Calculated properties

[revPBE] LiH2N (C2), neutral Li vacancy (4-fold site), 32-atom cell: net spin moment of the cell = 1 μB, largest spin moment on one atom = 0.203 μB
[PBEsol] orthorhombic VW2 (Fmmm), (001)-oriented surface, 13.0 Å film: work function = 4.89 eV
[LDA] rhombohedral InF3 (R-3c): calculated band gap = 3.86 eV [measured: band gap 8.2 eV]
[HSE03] Sn3Se2S2O2, nanosheet: calculated band gap = 2.29 eV
[PBEsol] rhombohedral MgGeN2 (R-3m): formation energy = -0.50 eV per atom
[LDA] rhombohedral Sb2SeTe2 (R3m), nanosheet, 1 layer: calculated band gap = 0.79 eV [measured: bulk Sb2SeTe2 (alloy, R-3m): band gap 0.42 eV (98 K, FTIR)]
[PBE] delta′-Ti2N (I41/amd), (110)-oriented surface, 7.3 Å film: mean distance to the nearest neighbour = 2.006 Å, distance between the film's outermost nuclei = 5.782 Å, shortest distance between two atoms = 1.928 Å
[LAK] trigonal Pd6GeSi2 (P31m), neutral missing Pd atom (v_Pd) (4-fold site), 27-atom cell: density of states within about 0.4 eV of the Fermi level = 0.231 states/eV per atom